| crystal | symmetry | case | measured | functional | remark | result |
|---|---|---|---|---|---|---|
| NaLi3B2F10 | C2/m | +0.5% biaxial strain in the (001) plane | - | HSE | doubtful: two programs disagree under PBEsol | unit cell dimension c 5.566 Å |
| CdAlBiTe | R3m, rhombohedral | - | - | r²SCAN | without LO-TO splitting | highest optical phonon frequency at Γ 297 cm^-1 |
| K₂NbRuO₆ | P4/mmm, tetragonal | - | - | GGA-PBEsol | doubtful | lowest optical-branch frequency at the BZ center (negative for an imaginary mode) 147.0 cm^-1 |
| ZrMo₂B₂ | I4/mmm, tetragonal | - | - | SevenNet-0 (machine-learned potential) | - | lowest optical-branch frequency at the BZ center (negative for an imaginary mode) 80.65 cm^-1 |
| CaCuGe | P6̄m2, hexagonal | - | - | LDA | - | formation enthalpy -0.51 eV atom⁻¹ |
| HgZn₄SSe₄ | R3m, rhombohedral | biaxially strained by +1% in the (101̄0) plane, cell otherwise fixed | - | Stillinger-Weber (force field) | without LO-TO splitting | highest optical phonon frequency at Γ 424 cm^-1 |
| WO2Cl2 | Cmcm | - | WO2Cl2 (Cc): band gap 2.8 eV (UV-vis diffuse reflectance) | HSE | - | theoretical minimum vertical band gap 3.562 eV |
| Cd₃Be₂SSe₄ | R3m, rhombohedral | - | - | GGA-PBEsol | - | reciprocal of the direction-averaged inverse hole effective mass 0.334 m₀ |
| TaW₅Mo₂ | I4/mmm, tetragonal | - | - | LDA | - | density of states within about 0.2 eV of the Fermi energy 0.455 states/eV per atom |
| HgCd₃STe₃ | P3m1, trigonal | - | - | LDA | - | formation enthalpy -0.31 eV atom⁻¹ |
| ScAg₅ | P4/mmm, tetragonal | - | - | vdW-DF2 | - | formation enthalpy -0.11 eV atom⁻¹ |
| Sr3AsBr3 | Pm-3m | - | - | PET-OMAD-S+D3(BJ) (machine-learned potential) | - | lowest optical-branch frequency at the BZ center (negative for an imaginary mode) 25.59 cm^-1 |
| Cd₆S₃Se₂Te | C2/m, monoclinic | - | - | r²SCAN | - | mass per unit volume 6.502 g/cm³; mean NN distance 2.741 Å; lattice parameter a 17.42 Å; unit cell dimension b 3.977 Å; unit cell dimension c 8.000 Å; β angle of the conventional unit cell 103.2 deg |
| LuNbO4 | Cmc21 | - | - | HSE | - | formation enthalpy -3.15 eV atom⁻¹ |
| K₂ScInO₄ | P2/m, monoclinic | - | - | GGA-PBEsol | without LO-TO splitting | highest optical phonon frequency at Γ 509 cm^-1 |
| ZrZn₂ | P6̄2m, hexagonal | - | ZrZn2 (Fd-3m): formation enthalpy -148 kJ/mol, or -0.512 eV/atom (298 K) | SevenNet-0 (machine-learned potential) | - | formation enthalpy -0.25 eV atom⁻¹ |
| Be₂CdZn₂Te₅ | R3m, rhombohedral | - | - | GGA-PBEsol | without LO-TO splitting | highest optical phonon frequency at Γ 477 cm^-1 |
| α-Ga2O3 | R-3c | - | smallest direct gap 5.3 eV (α (corundum)) | HSEsol | - | theoretical minimum vertical band gap 4.802 eV |
| PtAg2Cu4 | I4/mmm | - | - | r²SCAN | - | mean atomic volume 15.1 Å³ per atom |
| scandium aluminate (ScAlO₃) | P2₁/m, monoclinic | - | - | r²SCAN | without LO-TO splitting | highest optical phonon frequency at Γ 816 cm^-1 |
| SrMgZn₂ | R3̄m, rhombohedral | - | - | HSE | - | formation enthalpy -0.14 eV atom⁻¹ |
| stannite-type Cu₂CdSiTe₄ | - | - | - | PET-OMAD-S (machine-learned potential) | - | mean atomic volume 27.5 Å³ per atom |
| ScZrN | P3m1 | - | - | r²SCAN | - | basal-plane resistivity scaling figure of merit (ρ_0λ) 17.10 10⁻¹⁶ Ω m²; (ρλ)_c 27.18 10⁻¹⁶ Ω m² |
| Hg₃ZnSTe₃ | R3m, rhombohedral | - | - | GGA-PBEsol | without LO-TO splitting | highest optical phonon frequency at Γ 269 cm^-1 |